Simulation summary

| Crystal | Symmetry | Case | measured | Method | Remark | Highest phonon wavenumber at q = 0 (without LO–TO splitting) [cm-1] |
|---|---|---|---|---|---|---|
| SnPbGe$_{2}$ | #26 | - | - | r2SCAN meta-GGA | without LO-TO splitting | 226 |
| ScNbP$_{2}$ | #166 | - | - | DFT (PBEsol) | without LO-TO splitting | 373 |
| La6Al2O | Fm-3m | - | - | r2SCAN meta-GGA | without LO-TO splitting | 274 |
| KRb3Sr4Bi4 | I4mm, tetragonal | biaxially strained by +2.4% in the (001) plane | - | SevenNet-0+D3(BJ) (machine-learned potential) | doubtful: it relaxed to a cell whose proportions differ from the given one's by over 8%; without LO-TO splitting | 107 |
| hexagonal Pd2Ge | P-62m | -3% biaxial strain in the (0001) plane, other dimensions held | - | DFT (PBEsol) | without LO-TO splitting | 286 |
| KInSTe | #9 | - | - | MACE-MPA-0 (machine-learned potential) | without LO-TO splitting | 306 |
| GeH$_{3}$Cl | #36 | at 1.5 gigapascals | - | PET-OMat-S+D3(BJ) (machine-learned potential) | without LO-TO splitting | 2172 |
| Co2Ga3 | P-3m1 | - | - | r2SCAN meta-GGA | without LO-TO splitting | 288 |
| Ga$_{3}$BP$_{4}$ | #160 | +1% uniaxial deformation along [0001] | - | DFT (PBEsol) | without LO-TO splitting | 707 |
| ZnNi2AuN | P4/mmm | - | - | DFT (PBEsol) | without LO-TO splitting | 568 |
| In5GaP6 | P31m | - | - | PET-MAD-S 1.6 (machine-learned potential) | without LO-TO splitting | 344 |
| Sr$_{2}$ThAg$_{2}$S$_{5}$ | #12 | - | - | DFT (PBEsol) | without LO-TO splitting | 305 |
| Al2Te3 | Cc | at 1 GPa | - | DFT (PBEsol) | without LO-TO splitting | 358 |
| LiCu3SSe | P3m1 | - | - | r2SCAN meta-GGA | without LO-TO splitting | 416 |
| zircon LuVO$_{4}$ | - | at 6 gigapascals | LuVO4 (I41/amd) at ambient pressure: highest zone-centre phonon 899 cm⁻¹ (Raman) | DFT (PBEsol) | without LO-TO splitting | 939 |
| CdZn4Se4Te | R3m | - | - | r2SCAN meta-GGA | without LO-TO splitting | 233 |
| CsCl-type RhIn | #221 | -0.8% isotropic strain within the (110) plane | - | HISS | without LO-TO splitting | 193 |
| CsAuZrF$_{6}$ | #5 | lattice parameters set to CsInZrF$_{6}$ values | - | DFT (PBEsol) | without LO-TO splitting | 568 |
| Mo$_{4}$S$_{5}$Se$_{3}$ | #156 | - | - | rVV10 | without LO-TO splitting | 437 |
| Ta$_{2}$O$_{5}$ | #65 | - | - | r2SCAN+D3(BJ)-ATM | without LO-TO splitting | 866 |
| TiCuAl2 | I-4m2 | - | - | r2SCAN meta-GGA | without LO-TO splitting | 366 |
| FeZn | Pm-3m | - | - | DFT-LDA | without LO-TO splitting | 291 |
| CdGa$_{2}$O$_{4}$ | #111 | -1.2% isotropic strain within the (001) plane | - | r2SCAN meta-GGA | without LO-TO splitting | 690 |
| Rb$_{2}$Sn$_{2}$PSb | #156 | - | - | MACE-MPA-0 (machine-learned potential) | without LO-TO splitting | 240 |
| GaAl$_{4}$N$_{2}$P$_{3}$ | #119 | - | - | r2SCAN meta-GGA | without LO-TO splitting | 615 |
| CsNS$_{3}$ | #160 | - | - | DFT (PBEsol) | without LO-TO splitting | 808 |
| BaCa$_{3}$Ge$_{8}$ | #155 | -3% uniaxial deformation along [0001] | - | PET-MAD-S 1.6 (machine-learned potential) | without LO-TO splitting | 241 |
| Sc$_{3}$HfN$_{4}$ | #65 | - | - | HSE06 hybrid DFT | without LO-TO splitting | 649 |
| MgNi | #123 | - | - | r2SCAN meta-GGA | without LO-TO splitting | 293 |
| Sn$_{3}$Ge$_{4}$C | #156 | - | - | DFT (PBEsol) | without LO-TO splitting | 560 |
| Mg$_{2}$HgO$_{3}$ | #15 | - | - | PET-OMat-S+D3(BJ) (machine-learned potential) | without LO-TO splitting | 510 |
| La$_{2}$CuZnSi$_{2}$ | #187 | - | - | PET-OMAD-S (machine-learned potential) | without LO-TO splitting | 325 |